compound, symmetry, case, expt., theory, remark, volume [Å³/atom]
BiS12Sb5Sc2, No. 1, -, -, r²SCAN, -, 26.5
AlKS2, No. 15, -, -, r²SCAN, -, 26.8
ordered W3Ge0.5Si0.5, No. 200, -, -, HSE06, -, 15.0
Au2Pt3Rh3Zn4, No. 139, -, -, SevenNet-0 (machine-learned potential), -, 15.1
Bi2O6SnSr, No. 146, -, -, PBEsol, -, 15.5
AsSb2Sn, No. 25, -, -, PET-MAD-S 1.6 (machine-learned potential), -, 27.9
Sc9HfZr2, Immm, -, -, HSE06, -, 24.4
CaO4W, No. 88, at 6 GPa, "CaO4W (I41/a) at ambient pressure: volume 13.04 Å³/atom (298 K, diffraction)", PBEsol, -, 12.0
ordered Mg0.5Zn0.5O, No. 160, at 4 GPa, -, r²SCAN, -, 11.5
AuPdSi2Sr, No. 119, -1.2% uniaxial strain along [110], -, r2SCAN+SOC, -, 19.0
NbPt2, No. 71, -, volume 15.60 Å³/atom (diffraction), optB86b-vdW, -, 15.9
Bi2Se3, No. 11, -, Bi2Se3 (R-3m): volume 28.38 Å³/atom (diffraction), r2SCAN+rVV10, -, 30.6
ordered HgTeSe1.5S0.5, No. 8, -0.75% biaxial strain in the (001) plane, -, r2SCAN+D3(BJ), -, 26.6
La4Se3OAt4, Cm, -, -, PET-MAD-S 1.6+D3(BJ) (machine-learned potential), -, 36.7
wolframite-type MgMoO4, No. 13, at 2 GPa, "MgMoO4 (C2/m) at ambient pressure: volume 13.23 Å³/atom (293 K, diffraction)", r²SCAN, -, 10.7
Co2Rh3, No. 139, -, -, r²SCAN, doubtful, 13.0
Mg5S2Te4Zn, No. 8, -, -, HSE06, -, 28.9
CuZnAs, P63mc, +1.6% biaxial strain in the (11-20) plane, -, HSE12s, -, 18.6
ordered AlAs0.5Sb0.5, No. 156, -3.6% biaxial strain in the (10-10) plane, -, PET-MAD-S 1.6 (machine-learned potential), -, 25.0
CsHgS2Tl, No. 13, -, -, PET-OMAD-S (machine-learned potential), -, 34.3
Cu2GaScSe4, No. 121, -, -, HSE06, -, 23.3
Sc3VO4Cl4, Fmm2, -, -, r2SCAN+D3(BJ), -, 17.9
YScF6, Fm-3m, -, -, LDA, -, 17.6
zinc-blende MgSe, -, -, -, LDA, -, 25.3